Simulation summary

According to AM05, HfNbPtSe6 (P3m1) has an electronic DOS in a window of about ±0.2 eV centered on the Fermi energy of 0.346 states/eV per atom. In the lab, unstrained Al2SiO5 (Pnnm) shows a volume of 10.70 Å³/atom (298 K, diffraction). According to MACE-MPA-0+D3(BJ) (machine-learned potential), Al2SiO5 (Pnnm) (uniaxially strained by +4.5% along [001]) has a volume of 11.0 Å^3/atom. At the r²SCAN+D3(BJ) level, CaFCl (P4/nmm) (-1.5% biaxial strain parallel to (001)) shows an average electron effective mass of 0.64 m_0. According to MACE-MPA-0 (machine-learned potential), Hg3PbTe4 (Cm) has a K0 of 15 GPa. According to revPBE, AgNaO (P4/mmm) (under 2.5 GPa pressure) (remark: doubtful) has an electronic DOS in a window of about ±0.2 eV centered on the Fermi energy of 0.053 states/eV per atom. According to SevenNet-l3i5 (machine-learned potential), LiAuRe2O8 (I-4) has a volume of 14.5 Å^3/atom. According to EAM (force field), CoAg (P4/nmm) has a C44 of 69.66 GPa, a Poisson's ratio from the Hill-averaged bulk and shear moduli of 0.347, a polycrystalline P-wave velocity of 4.495 km/s, an aggregate shear-wave velocity VS of 2.173 km/s and a θD^el of 300.2 K. At the PBE+U level, EuMn2C2 (Fddd) shows a maximum site-projected spin moment of 6.640 μB.